Calculated properties

L12 NiPt3 [Pm-3m] by DFT-PBE (remark: not the ground state; without LO-TO splitting) => highest-frequency Γ mode without LO–TO splitting 199 cm^-1
rhombohedral Li2TaNbO6 [R-3], external pressure of 2 GPa by SevenNet-0 (machine-learned potential) => atomic volume 10.8 Å3/atom
trigonal ZrMoN2 [P3m1] by DFT-PBE => D(E) averaged from about 0.2 eV below to about 0.2 eV above EF 0.534 states/eV per atom
Fe4Co3Ni [I4/mmm], -2.4% biaxial strain in the (100) plane by DFT-PBE => calculated band gap Eg 0.00 eV
YH2F [P4/mmm] by DFT-PBEsol => lattice constant a 4.232 angstrom, cell length c 4.290 angstrom, volumetric mass density 2.375 g/cm^3, mean nearest-neighbor separation 2.123 angstrom
orthorhombic Sn7ZnO8 [Pmm2], -0.5% biaxial strain parallel to (001) by HSE06@PBE => calculated minimum direct band gap 1.866 eV
TlCoHfF7 [Cmcm] by PBE+U => largest on-site spin moment 2.810 μB
cubic CsAu [Pm-3m] by DFT-PBEsol => atomic volume 36.5 Å3/atom; vs expt.: volume 38.71 Å³/atom (diffraction)
rock salt LiH, +1% [111] uniaxial strain by DFT-PBE => average electronic part of the relative permittivity 4.372, lowest zone-center optical phonon frequency (negative if imaginary) 576.4 cm^-1; vs expt.: unstrained LiH (Fm-3m): electronic permittivity 3.6 (table mostly at 300 K)
rhombohedral TiMoN [R3m] by DFT-PBE => D(E) averaged from about 0.2 eV below to about 0.2 eV above EF 0.566 states/eV per atom, avg. Fermi velocity vF 3.661 10⁵ m/s, Drude plasma energy ħω_p averaged over directions 4.183 eV, intraband plasma energy for polarisation parallel to the basal plane 4.237 eV, Drude ħω_p (c-axis component) 4.072 eV, ρ0λ averaged over transport directions 11.49 10⁻¹⁶ Ω m²
tetragonal ZnSnO2 [P4mm] by SevenNet-l3i5+D3(BJ) (machine-learned potential) => lowest zone-center optical phonon frequency (negative if imaginary) 136.2 cm^-1
tetragonal RhNiCuAl [P4mm] by LAK (remark: doubtful) => avg. Fermi velocity vF 3.253 10⁵ m/s
CdZnSSe [Pmm2], at 1.5 GPa by LDA (VWN) => calculated band gap Eg 0.83 eV; vs expt.: Cd0.5Zn0.5S0.5Se0.5 (wurtzite, P63mc): band gap 2.45 eV (film, 300 K, optical transmission)
tetragonal Mn2Cu3Ni3 [P-4m2] by MACE-MPA-0 (machine-learned potential) => lowest zone-center optical phonon frequency (negative if imaginary) 125.7 cm^-1
trigonal NbSTe [P-3m1] by SevenNet-0 (machine-learned potential) (remark: doubtful: it includes the strain energy of another functional's geometry) => E_f -0.72 eV atom⁻¹
monoclinic YSc2Al3N6 [Cm] by DFT-PBEsol => shear modulus (VRH average) 45.14 GPa, Young's modulus (Voigt–Reuss–Hill average) 123.5 GPa, VRH Poisson's ratio 0.368, aggregate compressional wave velocity VP 7.643 km/s, S-wave velocity of the polycrystalline material 3.496 km/s
elpasolite Rb2NaCrF6 by PBE+U => total magnetic moment per atom 0.30 Bohr magnetons per atom
monoclinic GaAl3AsSb3 [Cm], constrained to the GaAl3PSb3 lattice by DFT-PBEsol => calculated minimum direct band gap 0.491 eV
orthorhombic Co3NiSi8 [Pmmm] by DFT-PBE => d_max from Ni to its first coordination shell 2.356 angstrom
Nb2Se5 [I4/mmm], at 2 GPa by DFT-PBEsol => D(E) averaged from about 0.2 eV below to about 0.2 eV above EF 0.506 states/eV per atom
orthorhombic Ta2O5 [Cmmm], +1.6% [100] uniaxial strain by GLLB-SC (remark: doubtful) => conduction-band effective mass 0.54 m0
orthorhombic MgZnSSe [Pmm2], +2% [001] uniaxial strain by DFT-PBE => calculated minimum direct band gap 1.925 eV
cubic LiW2O4 [Fd-3m] by DFT-PBEsol => lattice constant a 8.300 angstrom, volumetric mass density 10.19 g/cm^3, mean nearest-neighbor separation 1.869 angstrom, shortest bond length from O to its first coordination sphere 1.783 angstrom, d_max from O to its first coordination shell 1.783 angstrom
orthorhombic KBiHf2O6 [Pmm2] by MACE-MPA-0 (machine-learned potential) => E_f -2.85 eV atom⁻¹
hexagonal CdGeBi4P2 [P-6m2], external pressure of 3 GPa by PET-OMat-S (machine-learned potential) => atomic volume 25.7 Å3/atom
rhombohedral Fe2Co [R32], -1.5% biaxial strain parallel to (0001) by PET-MAD-S 1.6 (machine-learned potential) => ΔE vs. the undeformed cell 8.527 meV/atom, average in-plane stress (σxx + σyy)/2 (tensile > 0) -9.511 GPa
tetragonal ZrAuPb2 [P4/nmm] by PET-MAD-S 1.6 (machine-learned potential) => shear modulus (VRH average) 17.63 GPa, Young's modulus (Voigt–Reuss–Hill average) 48.33 GPa, single-crystal elastic constant C11 86.66 GPa, single-crystal elastic constant C12 56.82 GPa, single-crystal elastic constant C13 46.86 GPa, single-crystal elastic constant C33 85.47 GPa
NaCl-type InAs by revPBE => E_f -0.06 eV atom⁻¹; vs expt.: InAs (F-43m): formation enthalpy -58.6 kJ/mol (298 K)
rhombohedral CoFe [R-3m] by DFT (LDA) => D(E) averaged from about 0.2 eV below to about 0.2 eV above EF 1.554 states/eV per atom, avg. Fermi velocity vF 3.447 10⁵ m/s, largest on-site spin moment 0.000 μB; vs expt.: Fe0.5Co0.5 (alloy): ordered moment 2.9 μB (for Fe, neutron diffraction)
monoclinic BaBiO3 [C2/m], +2.4% biaxial strain parallel to (010) by DFT (r2SCAN) => ΔE vs. the undeformed cell 11.95 meV/atom, average in-plane stress (σxx + σyy)/2 (tensile > 0) 4.840 GPa
rhombohedral ScBN2 [R3m] by vdW-DF-C09 => atomic volume 9.9 Å3/atom
B2NP [R3m], -0.75% biaxial strain in the (0001) plane by GFN1-xTB (tight binding) => atomic volume 8.9 Å3/atom